Simulation summary

Formula & Space group & Case & Functional & Result & observed \\
\hline
orthorhombic MgCdSSe & #25 & - & DFT-LDA & V/N 24.4 Å³ per atom & - \\
HfZrTi2Ni4Ge4 & Pm & - & DFT (PBEsol) & computed bandgap 0.66 eV & - \\
monoclinic CsVTe$_{2}$ & #15 & - & r2SCAN+rVV10 & magnetization M 0.50 Bohr magnetons per atom & - \\
Au5Ag & Cmmm & +0.5% uniaxial strain along [010] & BEEF-vdW & V/N 18.6 Å³ per atom & - \\
orthorhombic CsPbBr3 & Pnma & -1.2% uniaxial strain along [100] & DFT (PBEsol) & computed min. direct gap 2.845 eV & - \\
zircon-type hafnium(IV) silicate & - & - & PET-OMat-S (machine-learned potential) & average lattice thermal conductivity at 300 K 17.34 W/mK; κ$_{lat}$ ⊥ c at 300 K 16.08 W/mK; c-axis lattice thermal conductivity at 300 K 19.86 W/mK; isotropic average of the lattice thermal conductivity tensor at 300 K in the absence of isotopic disorder 17.46 W/mK & thermal conductivity = 13.3 W/(m K) (polycrystal, 97.6% dense, 303 K, laser flash and hot disk), thermal conductivity = 11 W/(m K) (polycrystal, 295 K) \\
tetragonal AuPbTeF & #129 & at 6 GPa & PET-OMat-S+D3(BJ) (machine-learned potential) & V/N 20.1 Å³ per atom & - \\
Li2InGaSeTe3 & P1 & at 6 GPa & DFT (PBEsol) & lowest zone-center optical phonon frequency (negative if imaginary) 45.34 1/cm & - \\